Calculated properties

When tetragonal ordered SrSn$_{0.5}$Ge$_{0.5}$F$_4$ (P4mm, #99) is calculated with rVV10, the cell volume per atom is 15.4 Å³ per atom.
We ran PBEsol on YNbO4 (P21/c) and found that its unit cell dimension a is 5.810 Å, its lattice constant b is 4.955 Å, its c is 5.764 Å, its density is 5.253 g/cm3, its average nearest-neighbour interatomic distance is 2.004 Å and its angle β between the conventional lattice vectors a and c is 110.5 °. In the lab, YNbO4 (β-fergusonite, C2/c) shows a density of 5.57 g/cm³ (calculated from cell).
When hexagonal Ni$_5$Sc (P6/mmm, #191) (biaxial ε$_∥$ = +2.4%, (10-10) plane) is calculated with PBE, the cell volume per atom is 13.3 Å³ per atom. Experiment gives unstrained Ni5Sc (P6/mmm) a volume of 12.34 Å³/atom (diffraction).
We ran PBE+D3(BJ) on Bi2Te (P4/nmm) and found that its cell volume per atom is 29.9 Å³ per atom.
When hexagonal GaP (P6$_3$/mmc, #194) (at a pressure of 3 GPa) is calculated with LDA, the cell volume per atom is 20.1 Å³ per atom. Experiment gives GaP (F-43m) at ambient pressure a volume of 20.24 Å³/atom (diffraction).
We ran spline MEAM (force field) on Ti (P6/mmm) (-0.5% uniaxial strain along [11-20]) and found that its strain energy is 0.156 meV/atom and its uniaxial tensile stress (negative in compression) is -0.577 GPa.
We ran r²SCAN on orthorhombic Ni$_2$K$_2$RbO$_4$ (Cmcm, #63) and found that its maximum site-projected spin moment is 0.420 μB.
When rhombohedral ordered In$_{0.5}$GaAl$_{0.5}$O$_3$ (R3, #146) (shear strain of +1.12% between the [0001] and [11-20] directions) is calculated with r²SCAN, the average nearest-neighbour interatomic distance is 1.933 Å, the smallest first-neighbour distance of aluminum is 1.907 Å and the maximum first-shell bond length around aluminum is 1.954 Å.
When orthorhombic AuLiTe (Fddd, #70) (ε_[010] = +3%, uniaxial) is calculated with PBE, the maximum first-shell bond length around tellurium is 2.947 Å and the strain averaged over the two transverse directions is -1.257 %.
We ran PBE+U on ZnO (ε_[1-100] = -1%, uniaxial) and found that its average electron effective mass is 0.21 m0. In experiments on unstrained ZnO (wurtzite, P63mc), the electron mass is 0.28 m_e (isotropic).
We ran WC on trigonal ordered In$_{0.5}$Ga$_{0.5}$Sb (P3m1, #156) (biaxial ε$_∥$ = +1%, (0001) plane) and found that its cell volume per atom is 32.6 Å³ per atom.
When rhombohedral Cu$_2$AgNi (R-3m, #166) is calculated with PET-OMat-S (machine-learned potential) (remark: without LO-TO splitting), the maximum zone-center phonon frequency (no LO-TO splitting) is 264 1/cm.
We ran BLYP on rhombohedral InCd$_2$Ag$_4$Pd (R-3m, #166) and found that its E$_f$ is -0.05 eV per atom.
We ran PBEsol on orthorhombic ordered Si$_{0.5}$Ge$_{0.5}$ (Pmm2, #25) and found that its cell volume per atom is 21.4 Å³ per atom.
When trigonal GaIn$_5$N$_6$ (P3m1, #156) is calculated with r2SCAN+D3(BJ) (remark: doubtful: it includes the strain energy of another functional's geometry), the E$_f$ is -0.17 eV per atom.
When monoclinic ordered W$_{0.5}$Mo$_{0.5}$O$_3$ (Pm, #6) (ε_[010] = -2.4%, uniaxial) is calculated with rVV10, the maximum first-shell bond length around molybdenum is 2.162 Å and the strain averaged over the two transverse directions is 1.296 %.
When tetragonal ordered In$_{0.25}$Ga$_{0.25}$Al$_{0.5}$N (I-4, #82) is calculated with r2SCAN+D3(BJ)-ATM (remark: without LO-TO splitting), the maximum zone-center phonon frequency (no LO-TO splitting) is 726 1/cm.
When Cd3Zn2O5 (R-3m) (+1% uniaxial strain along [0001]) is calculated with PW91 (remark: doubtful), the N(E) within ~0.2 eV of E$_F$ is 0.022 states/eV per atom.
We ran SevenNet-l3i5 (machine-learned potential) on SnSi11 (Cm) (+1.5% biaxial strain in the (001) plane) and found that its cell volume per atom is 21.9 Å³ per atom.
When tetragonal LiInO (P4/mmm, #123) is calculated with SevenNet-0 (machine-learned potential), the arithmetic mean of the Voigt and Reuss shear moduli is 28.73 GPa, the E$_{Hill}$ is 74.56 GPa, the single-crystal elastic constant C11 is 127.5 GPa, the single-crystal elastic constant C12 is 33.17 GPa, the single-crystal elastic constant C13 is 1.81 GPa and the single-crystal elastic constant C33 is 233.6 GPa.
We ran SCAN on monoclinic Ta$_2$LuLaO$_8$ (P2, #3) and found that its hole effective mass m$_h$* harmonically averaged over directions is 2.470 m0.
When Cs2SnGeBr6 (P4/m) (+2.4% biaxial strain in the (100) plane) is calculated with PBEsol, the strain energy is 4.685 meV/atom and the direction-averaged in-plane stress σ$_{ip}$ (positive for tension) is 0.881 GPa.
We ran PET-OMat-S (machine-learned potential) on tetragonal V$_2$ZrCo$_2$ (I4/mmm, #139) and found that its E$_f$ is 0.04 eV per atom.
We ran LDA on tetragonal Tl$_2$SbBi (P-4m2, #115) and found that its density is 8.270 g/cm3, its average nearest-neighbour interatomic distance is 2.876 Å, its unit cell dimension a is 4.719 Å, its c is 6.669 Å and its Tl-site bond length averaged over the 4 nearest neighbours is 2.889 Å.
We ran PBE on rhombohedral In$_2$Au (R3m, #160) and found that its unit cell dimension a is 3.711 Å, its c is 19.00 Å, its density is 9.375 g/cm3, its average nearest-neighbour interatomic distance is 2.881 Å, its smallest first-neighbour distance of indium is 2.881 Å and its maximum first-shell bond length around indium is 2.882 Å. When In2Au (Fm-3m) is measured, the density is 10.3 g/cm³.
We ran PBEsol0 on orthorhombic Ti$_2$HfO$_6$ (C222, #21) (at a pressure of 2 GPa) and found that its theoretical bandgap is 6.16 eV.
When Sb2S3 (C2/m) (-1.5% uniaxial strain along [100]) is calculated with PBE+D3(BJ), the average electron effective mass is 0.25 m0.
When monoclinic ordered Hf$_{0.25}$Ti$_{0.75}$Si (P2$_1$/m, #11) is calculated with WC, the N(E) within ~0.4 eV of E$_F$ is 0.380 states/eV per atom.
When orthorhombic VNb$_2$Ti$_3$N$_6$ (Amm2, #38) is calculated with r²SCAN, the N(E) within ~0.4 eV of E$_F$ is 0.445 states/eV per atom.
We ran PBE on orthorhombic Ni$_3$PtSi$_4$ (Pmc2$_1$, #26) (ε_[100] = +1%, uniaxial) (remark: doubtful) and found that its strain energy is 0.531 meV/atom.
When 3R-MoTe$_2$ is calculated with rVV10 (remark: without LO-TO splitting), the maximum zone-center phonon frequency (no LO-TO splitting) is 268 1/cm. Experimentally, MoTe2 (P63/mmc) has a highest zone-centre phonon of 290 cm⁻¹ (micro-Raman).
When La2ScNbO7 (Ama2) is calculated with PBE, the hole effective mass m$_h$* harmonically averaged over directions is 1.478 m0.